DFT results

| compound | expt. | functional | net magnetic moment μ [μB per atom] |
|---|---|---|---|
| CrB-type BMn | saturation moment per atom 0.77 μB (10 K, vibrating-sample magnetometry) | DFT (LDA) | 0.81 |